With r²SCAN, we obtain for SrMg2Au (space group Cmcm, orthorhombic) a reflectance dip wavelength of 560 nm and a minimum reflectance of the dip of 54 %.

Calculations on Ac2N2Te (space group C2/c, monoclinic) with r²SCAN yield a 6d-projected electron count per Ac site in the occupied bands of 1.7, an occupied Ac 6d band centre relative to the VBM of -3.45 eV, a 5f-projected electron count per Ac site in the occupied bands of 0.5, an occupied Ac 5f band centre relative to the VBM of -3.02 eV, a 2p-projected electron count per N site in the occupied bands of 3.5 and an occupied N 2p band centre relative to the VBM of -4.10 eV.

With r²SCAN, we obtain for CaLuCuSeS2 (space group Cmcm) a V_zz(Ca) of -1.48 ×10²¹ V/m², an EFG asymmetry (Ca) of 0.74, a magnitude of the Ca quadrupole coupling constant of 1.46 MHz, a highest Ca NQR frequency of 0.294 MHz, a V_zz(Lu) of 8.28 ×10²¹ V/m² and an EFG asymmetry (Lu) of 0.33.

With r²SCAN, we obtain for Li2CeNpSe4 (space group P2/m, monoclinic) a volume per atom of 25.1 Å^3/atom.

With r²SCAN+rVV10, we obtain for RbGdTeSe (space group R3m, rhombohedral) a volume per atom of 33.9 Å^3/atom.

Calculations on Zr4MoCu3 (space group P4/mmm, tetragonal) with r²SCAN yield a volume per atom of 17.7 Å^3/atom.

With r²SCAN, we obtain for Mg2Pd5As (space group Pbam, orthorhombic) a colour parameter L* of 82, a color coordinate a* of -3, a b* of 4 and a CIELAB chroma of 5.

With r²SCAN, we obtain for Mg2ZrZn3 (space group P4/mmm) a V_zz(Mg) of -0.20 ×10²¹ V/m², an EFG asymmetry (Mg) of 0.00, a magnitude of the Mg quadrupole coupling constant of 0.949 MHz, a highest Mg NQR frequency of 0.285 MHz, a V_zz(Zr) of 3.63 ×10²¹ V/m² and an EFG asymmetry (Zr) of 0.00.

With r²SCAN, we obtain for Hf2ZnN (space group P6_3/mmc, hexagonal) a density of states at the Fermi level of 0.37 per eV per atom.

Calculations on Tl3Rh2NpSe6 (space group C2/m) with HSE yield a calculated electronic band gap of 0.00 eV.

With HSE, we obtain for ErCu3O2(SeO3)2Cl (space group Pmmn) (remark: 4f levels left out) a calculated smallest direct band-gap energy E_g,dir of 3.53 eV.

Calculations on Na2CoAgH6 (space group P-3m1, trigonal) with r²SCAN yield a Bader volume averaged over Na sites of 9.9 Å³, a Bader volume averaged over Co sites of 10.8 Å³, a Bader volume averaged over Ag sites of 28.1 Å³ and a Bader volume averaged over H sites of 8.9 Å³.

Calculations on NaLiCu2Cl4 (space group I-42m, tetragonal) with r²SCAN with spin–orbit coupling yield a r2SCAN gap with SOC of 1.98 eV.

Calculations on LiMgPdSn-type TiFeCoAl with r²SCAN yield a valence-band separation E_v1 − E_v2 of 0.00 eV.

Calculations on Tl2SnTeSe5 (space group Cmc21) with r²SCAN+rVV10 yield a ⟨q_Bader⟩(Tl) of 0.57 e, a ⟨q_Bader⟩(Sn) of 1.22 e, a ⟨q_Bader⟩(Te) of 0.83 e and a ⟨q_Bader⟩(Se) of -0.64 e.

With r²SCAN, we obtain for Na2BaOsO5 (space group Immm, orthorhombic) an electron band mass of 1.20 m0.

Calculations on YRhGa2 (space group Cmcm, orthorhombic) with r²SCAN yield a Bader volume averaged over Y sites of 15.2 Å³, a Bader volume averaged over Rh sites of 21.8 Å³ and a Bader volume averaged over Ga sites of 17.7 Å³.

Calculations on Sr3ScAs3 (space group Pnma, orthorhombic) with r²SCAN+rVV10 yield a hole effective mass along the c axis of 1.6 m0, a hole effective mass along the b axis of 2.3 m0 and a m_h* (∥ a) of 6.4 m0.

Calculations on Y2Zn7Al (space group P-4m2) with r²SCAN yield a volume per atom of 17.8 Å^3/atom.

Calculations on C9H16CuN2O7 (space group P-1, triclinic) with r²SCAN+rVV10 yield a hole effective density of states (Nv) at 300 K of 9e+20 cm^-3, a separation of the two highest valence bands in the VBM spin channel of 0.03 eV and a separation of the valence-band edges of the two spin channels of 0.17 eV.

With r²SCAN, we obtain for Mg3ZrPd4 (space group P4/mmm, tetragonal) a 4d-projected electron count per Zr site in the occupied bands of 3.0, a centroid of the occupied Zr 4d PDOS (E_F = 0) of -2.39 eV, a 4d-projected electron count per Pd site in the occupied bands of 9.5 and a centroid of the occupied Pd 4d PDOS (E_F = 0) of -3.44 eV.

Calculations on La8Cu3O16 (space group P-1, triclinic) with HSE yield a calculated electronic band gap of 1.10 eV.

Calculations on ScZr9In2 (space group P4/mmm) with r²SCAN yield a ρ × λ (worst axis) of 27.8 ×10⁻¹⁶ Ω m².

With r²SCAN+U, we obtain for YFe3(BO3)4 (space group P3121) a 2p-projected electron count per O site in the occupied bands of 5.0 and an occupied O 2p band centre relative to the VBM of -3.15 eV.

Calculations on SrCeO3 (space group Pnma, orthorhombic) with r²SCAN yield an elastic tensor component C44 of 49.3 GPa, an elastic tensor component C55 of 54.4 GPa and an elastic tensor component C66 of 57.8 GPa.

Calculations on AgPt2S4 (space group Fd-3m) with r²SCAN yield an interband part of Im ε(ω) at a photon energy of 3 eV of 11 and an interband part of Im ε(ω) at a photon energy of 5 eV of 5.0.

Calculations on PdSn(BO3)2 (space group P-1, triclinic) with r²SCAN yield an elastic tensor component C11 of 374 GPa, an elastic tensor component C12 of 118 GPa, an elastic tensor component C13 of 120 GPa, an elastic tensor component C22 of 218 GPa, an elastic tensor component C23 of 95.6 GPa and an elastic tensor component C33 of 167 GPa.

With r²SCAN+rVV10 shifted to the HSE06 gap, we obtain for BaPuCl4 (space group C2/c, monoclinic) a refractive index for 589 nm light polarised parallel to the b-axis of 1.91, a RI (589 nm, ⊥ bc plane) of 1.94 and a n (E ∥ c, λ = 589 nm) of 2.58.

Measurements on Sr3SiO (Pnma) find a volume of 25.54 Å³/atom (diffraction). Calculations on Sr3SiO (space group Imma, orthorhombic) with r²SCAN+rVV10 yield a volume per atom of 25.3 Å^3/atom.

Calculations on Li4SrN2 (space group I4_1/amd, tetragonal) with r²SCAN with spin–orbit coupling yield a spin splitting of the valence band of 0.00 meV, a valence-band linear Rashba/Dresselhaus spin-splitting coefficient of 0.00 eV Å, a spin splitting of the conduction band of 0.00 meV and a spin-splitting coefficient α for conduction electrons of 0.00 eV Å.

Calculations on Ba2PCl (space group R-3m) with r²SCAN+rVV10 yield a K_0 of 32 GPa.

Calculations on KEuCr2O8 (space group C2/m, monoclinic) with HSE yield a calculated smallest direct band-gap energy E_g,dir of 3.34 eV.